[r²SCAN+rVV10] NaLi4AuO4 in C2/m: maximum Brillouin figure of merit n⁷p²/(ρv) = 42.0 10⁻⁹ m² s/kg, pressure derivative of the average refractive index (dn/dP) = 0.94 10⁻³ per GPa, maximum stress-optic constant C = 13.2 per TPa, largest longitudinal-mode acousto-optic figure of merit = 0.93 10⁻¹⁵ s³/kg
[HSE06] F6 Mg1 Po1 in R-3, #148: computed band gap E_g = 6.73 eV
[r2SCAN] Mg1 Na1 Sb1 in Pnma, #62: average volume per atom = 26.3 Å^3/atom [measured: Mg1 Na1 Sb1 (P4/nmm): volume 27.57 Å³/atom (diffraction)]
[phonons alone in PBEsol, at 300 K] Mg1 Ru1 Sc2 in P4/mmm, #123: 300 K mean free path of conduction electrons = 12.5 nm
[r²SCAN+rVV10] K2NaInP2 in Ibam: ρ = 2.86 g/cm³, decomposition energy ΔE_d (compound minus competing phases) = -54 meV per atom, energy of cohesion = 2.70 eV per atom [measured: K2NaInP2 (phase not stated): density 2.813 g/cm³ (orthorhombic, X-ray density)]
[r2SCAN] Cu1 H3 Ti2 in P4/nmm, #129: slope of wavenumber versus pressure for the highest mode at the Brillouin zone centre = 8.34 cm⁻¹ per GPa, mode Grüneisen parameter γ_i for the highest zone-centre optical mode = 0.90, pressure slope dν/dP of the highest-wavenumber Raman band = 8.34 cm⁻¹ per GPa, minimum Grüneisen parameter of zone-center modes above 50 cm⁻¹ = 0.90, B (hydrostatic compression) = 150 GPa, ω_max(Γ) without LO-TO splitting = 1386 cm-1
[r2SCAN] Na1 Pt1 in P63/mmc, #194: formation energy from the elements = -0.23 eV per atom
[r²SCAN, from the optical spectrum] Ca2 Pd1 Sr2 in P4/mmm, #123: ħω_p (Drude) = 3.26 eV
[r2SCAN] Al2 Ca1 O6 Th1 in Pmn21, #31: average volume per atom = 10.5 Å^3/atom
[phonons alone in r²SCAN, at 300 K] PtBe in P4/mmm: r2SCAN electron mean free path at 300 K = 28.0 nm
[r²SCAN with spin-orbit coupling] Ba1 O6 Pb1 Sn2 in Imm2, #44: VBM spin splitting (r2SCAN) = 9 meV, CB-edge spin splitting Δ_c from r2SCAN = 0.000 meV, Rashba parameter at the conduction band minimum (r2SCAN) = 0.03 eV Å, r2SCAN VBM valley splitting = 9 meV
[r2SCAN] ordered InI0.5Br0.5 in C2/m, #12: net spin moment = 0.00 μB/atom
[PBEsol] Cd1 O9 Sr3 Zn5 in Cc, #9: average volume per atom = 14.5 Å^3/atom
[r2SCAN] sodium orthotantalate in P2/c, #13: computed band gap E_g = 5.21 eV
[r2SCAN] Ca1 Ga1 Mg1 in Pnma, #62: net spin moment = 0.00 μB/atom
[PBEsol with the coupling to phonons] In1 Pb1 Rh3 S2 in R-3m, #166: Sommerfeld coefficient = 5.37 mJ/(mol K²)
[r2SCAN] Zr2Pt2InSb in P-4m2: formation energy from the elements = -1.10 eV per atom
[r2SCAN] AgScS2 in R3m: clamped-ion dielectric permittivity ε(∞) = 7.53
[HSE06] H1 K3 Mo1 O1 S4 in Pmn21, #31: computed E_g (direct) = 2.79 eV
[r2SCAN] Bi2 O8 Pb1 Si2 in R-3m, #166: clamped-ion dielectric permittivity ε(∞) = 5.53
[r2SCAN] SrSiH in Cmcm: average volume per atom = 20.0 Å^3/atom
[r2SCAN] Mg3InAs3 in C2221: computed band gap E_g = 0.99 eV
[r2SCAN] NiH in P63mc: formation energy from the elements = 0.01 eV per atom [measured: NiH (Fm-3m): formation enthalpy -4.4 kJ/mol]
[r2SCAN] As2 Ca1 Zn2 in P-3m1, #164: electron density-of-states effective mass = 0.40 m_0, effective electron mass m_n* in the direction of lowest mass = 0.13 m_0, largest principal value of the conduction-band effective mass tensor = 3.70 m_0, energy of the next band above the CBM at the same k-point, relative to the CBM = 0.69 eV, DOS effective mass m_d* for holes = 0.63 m_0, effective hole mass m_h* along the direction of smallest mass = 0.28 m_0
[r2SCAN] Pt1 Sn4 in Ccce, #68: net spin moment = 0.00 μB/atom
[r²SCAN+rVV10] SnSb2Te4 in R-3m: computed Kane energy parameter of the lowest vertical band-to-band transition = 0.56 eV
[r²SCAN+rVV10] ZrOF2·3H2O in Cmcm, #63: formation energy from the elements = -1.92 eV per atom
[r²SCAN+rVV10] NaCl-type tin antimonide: formation energy from the elements = -0.01 eV per atom
[r²SCAN+rVV10] Na2Sr2O3 in R-3m: average volume per atom = 15.5 Å^3/atom
[r²SCAN+rVV10] O15 Ta7 in I-4m2, #119: net spin moment = 0.00 μB/atom
[HSE06] lead fluoroberyllate in I-42m, #121: computed band gap E_g = 6.23 eV
[r²SCAN+rVV10] Al1 Cu1 Li2 in P42/mmc, #131: net spin moment = 0.00 μB/atom